DFT results

cubic TiMo2Ir [F-43m, cubic]
functional: MACE-MPA-0 (machine-learned potential)
remark: without LO-TO splitting
highest phonon wavenumber at q = 0 (without LO–TO splitting): 217 cm-1

La2NiCuC [P4/mmm], on the lattice of La2NiZnC
functional: DFT (LDA)
total magnetic moment per atom: 0.0 Bohr magnetons per atom

w-BN [P63mc], -3% uniaxial strain along [11-20]
functional: DFT-PBEsol
volume per atom: 6 Å3/atom
expt.: unstrained BN (F-43m): volume 5.91 Å³/atom (diffraction)

tetragonal FrNaSe [P4/nmm, tetragonal]
functional: DFT-r2SCAN
Γ-point frequency of the computational cell's topmost phonon branch: 197.9 cm-1

tetragonal La2AsSe [P4/mmm, tetragonal]
functional: DFT-PBEsol
computed energy gap: 0.0 eV

Al5P4Sb [I-4], -1.5% biaxial strain in the (001) plane
functional: GFN1-xTB (tight binding)
volume per atom: 22 Å3/atom

tetragonal Sn4Pb [I4/m, tetragonal]
functional: DFT-HSE06
volume per atom: 28 Å3/atom

tetragonal Ca3AlN3 [P4/mmm, tetragonal], +1% strain applied along the [001] axis
functional: DFT-HSE06
remark: without LO-TO splitting
highest phonon wavenumber at q = 0 (without LO–TO splitting): 1001 cm-1

monoclinic InPbI2Br [Cm, monoclinic], cell parameters taken from InSnI2Br
functional: v2-sregTM
computed direct band gap: 1.738 eV

tetragonal In2PBi [I-42d, tetragonal]
functional: DFT (LDA)
volume per atom: 30 Å3/atom

trigonal Ti4CSb2N [P-3m1, trigonal]
functional: HSEsol
computed energy gap: 0.0 eV

trigonal Rh2Ga2Ge [P-3m1, trigonal]
functional: HISS
computed energy gap: 0.0 eV

geikielite (MgTiO3), under uniaxial strain of -3.6% in the [1-100] direction, other dimensions fixed
functional: DFT-PBEsol
remark: without LO-TO splitting
highest phonon wavenumber at q = 0 (without LO–TO splitting): 733 cm-1
expt.: unstrained MgTiO3 (R-3): highest zone-centre phonon 714 cm⁻¹ (powder, 293 K, Raman spectroscopy)

SrCaLaTaO6 [Cm]
functional: SevenNet-0 (machine-learned potential)
Hill shear modulus: 43.84 GPa
E_VRH: 117.4 GPa
Poisson's ratio from the Hill-averaged bulk and shear moduli: 0.339
polycrystalline longitudinal sound velocity: 5.471 km/s
transverse wave speed cT in a polycrystalline solid: 2.702 km/s
Debye temperature (elastic): 365.9 K

rhombohedral Sn4SSeTe2 [R-3m, rhombohedral], under an applied pressure of 6 GPa
functional: DFT-r2SCAN
a: 4.219 Å
c-axis length: 40.74 Å
density: 6.672 g/cm³
average nearest-neighbor distance ⟨dNN⟩: 2.927 Å
minimum first-shell distance around S: 2.843 Å
longest S–neighbour distance in the first coordination sphere: 2.843 Å

K2CdThTe4 [P2/m]
functional: DFT-PBEsol
CBM effective mass: 0.58 m₀

KHBrI [P1]
functional: DFT-PBEsol
mean high-frequency relative permittivity: 2.845
orientationally averaged refractive index in the long-wavelength limit: 1.687

beta-Sn [I41/amd, tetragonal], +1.6% (100) biaxial strain
functional: DFT-r2SCAN
volume per atom: 28 Å3/atom
expt.: unstrained Sn (I41/amd): volume 27.05 Å³/atom (diffraction)

trigonal ScZrSnN [P-3m1, trigonal]
functional: HSE12+SOC
computed energy gap: 0.0 eV

orthorhombic SnGeSi6 [Pmm2, orthorhombic], under an applied pressure of 1 GPa
functional: DFT-PBEsol
remark: without LO-TO splitting
highest phonon wavenumber at q = 0 (without LO–TO splitting): 484 cm-1

hexagonal NiGaO3 [P63/mmc, hexagonal], -0.5% (11-20) biaxial strain
functional: DFT-PBEsol
total magnetic moment per atom: 0.2 Bohr magnetons per atom

anatase (TiO2), +4.5% shear, axes [100] and [001]
functional: AK13
computed energy gap: 2.6 eV
expt.: unstrained TiO2 (anatase, I41/amd): band gap 3.2 eV

rhombohedral K3Cu3P2 [R-3m, rhombohedral], under an applied pressure of 2 GPa
functional: DD-PBE0
computed energy gap: 2.1 eV

Co8AgPd [C2/m]
functional: DFT-PBEsol
ΔEf: 0.1 eV/atom